Computed values

## tetragonal cesium perrhenate (I41/amd), (001)-oriented surface, 7.3 Å film
DFT (PBEsol) results
theoretical Eg^dir: 4.433 eV

## monoclinic Al4N3F3 (C2), (100)-oriented surface, 12.2 Å film
PBE0@PBE results
theoretical Eg^dir: 3.707 eV

## trigonal Tl2As2TiS6 (P-3), (10-10)-oriented surface, 17.2 Å film
DFT (PBE) results
theoretical Eg^dir: 1.151 eV

## Pb4SnSe4Te (R3m)
PW91 results
theoretical Eg^dir: 0.156 eV
experimental value: Pb4SnSe4Te (alloy, Fm-3m): band gap 0.14 eV (300 K, handbook value)

## monoclinic ordered Hf0.5Ti0.5O2 (P21), (100)-oriented surface, 9.9 Å film
DFT (PBE) results
theoretical Eg^dir: 2.408 eV

## trigonal ZnSiN2 (zinc silicon nitride) (P3m1), (11-20)-oriented surface, 6.1 Å film
optB88-vdW results
theoretical Eg^dir: 1.255 eV

## InNbO4 (P2/c), (001) surface, 5.1 Å film
HSE03 results
theoretical Eg^dir: 4.073 eV

## YAlO3 (R-3c), (11-20) surface, 7.9 Å film
DFT (PBE) results
theoretical Eg^dir: 3.993 eV

## cubic gallium(III) arsenide, (110)-oriented surface, 6.0 Å film
DFT (r2SCAN) results
theoretical Eg^dir: 1.149 eV
experimental value: bulk GaAs (F-43m): band gap 1.43 eV (bulk)

## rhombohedral Sb2Te3 (antimony tritelluride) (R-3m), 2D sheet, 3 layers
DFT-LDA results
theoretical Eg^dir: 0.248 eV

## orthorhombic germanium monosulfide, 2D sheet, 1 layer
PBE0@PBE results
theoretical Eg^dir: 3.175 eV
experimental value: bulk GeS (Pnma): smallest direct gap 1.7 eV (single crystal, 20 K, photoreflectance)

## PtSSe (C2/m), sheet, 1 layer
rev-vdW-DF2 results
theoretical Eg^dir: 1.652 eV

## Cd3SSeTe (Cm)
HSE06@PBE results
theoretical Eg^dir: 1.277 eV

## tetragonal YTaO4 (yttrium tantalate) (I-4m2), (100)-oriented surface, 4.0 Å film
HSE06@PBE results
theoretical Eg^dir: 6.416 eV
experimental value: bulk YTaO4 (C2/c): band gap 5.0 eV (transmittance)

## 1T-Sc2CCl2 (P-3m1), 2D sheet, 2 layers
HSEsol results
theoretical Eg^dir: 1.989 eV

## GeSiO4 (C2221)
PBE0@PBE results
theoretical Eg^dir: 7.096 eV

## MgS, (001) film, about 10 Å thick
HSE06@PBE results
theoretical Eg^dir: 4.375 eV

## rhombohedral ordered PbS0.5Se0.5 (R-3m), (11-20)-oriented surface, 8.6 Å film
HSE06@PBE results
theoretical Eg^dir: 1.885 eV
experimental value: bulk PbS0.5Se0.5 (alloy, Fm-3m): band gap 0.33 eV (300 K)

## 2H beta-gallium(II) selenide, 2D sheet, 1 layer
PBE+D3(BJ) results
theoretical Eg^dir: 2.166 eV
experimental value: bulk GaSe (P63/mmc): smallest direct gap 1.97 eV (powder, diffuse reflectance)

## In2GaSbAs2 (P3m1), (11-20) surface, 4.3 Å film
DFT (PBEsol) results
theoretical Eg^dir: 1.528 eV

## cubic boron phosphide, (110)-oriented surface, 8.0 Å film
PBE+D3(BJ) results
theoretical Eg^dir: 1.206 eV
experimental value: BP (F-43m): smallest direct gap 4.25 eV (film, photo- and electroreflectance)

## monoclinic Ag2AlGaAs2I2 (C2), (100)-oriented surface, 6.1 Å film
HSE06@PBE results
theoretical Eg^dir: 2.108 eV

## WCr2Si6 (C222)
DFT (PBEsol) results
theoretical Eg^dir: 0.427 eV

## monoclinic Sb2SeSTe (P2/m)
PBE+D3(BJ) results
theoretical Eg^dir: 0.439 eV

## CdMgSSe (P3m1)
HSE06@PBE results
theoretical Eg^dir: 2.651 eV

## α-PbO (P4/nmm), sheet, 3 layers
LDA (VWN) results
theoretical Eg^dir: 1.971 eV
experimental value: bulk PbO (P4/nmm): smallest direct gap 2.84 eV (300 K, optical absorption)

## wurtzite indium(III) nitride, (11-20)-oriented surface, 3.5 Å film
DFT-LDA results
theoretical Eg^dir: 1.264 eV
experimental value: bulk InN (P63mc): band gap 0.7 eV (approximate)

## rhombohedral BiSbSe3 (R3m), 2D sheet, 2 layers
r2SCAN+rVV10 results
theoretical Eg^dir: 0.557 eV

## rhombohedral Li2NbBiO6 (R-3), (11-20)-oriented surface, 5.2 Å film
HSE06@PBE results
theoretical Eg^dir: 2.684 eV

## tetragonal ordered Sn0.5Ge0.5O2 (I-4m2), (100)-oriented surface, 5.9 Å film
HSE06@PBE results
theoretical Eg^dir: 3.245 eV

## rhombohedral Cd2PCl (R3m), (11-20)-oriented surface, 10.8 Å film
HSE06+D3(BJ) results
theoretical Eg^dir: 1.648 eV

## GeSi2 (P3m1), (11-20) surface, 5.9 Å film, hydrogen-capped
HSE03 results
theoretical Eg^dir: 1.996 eV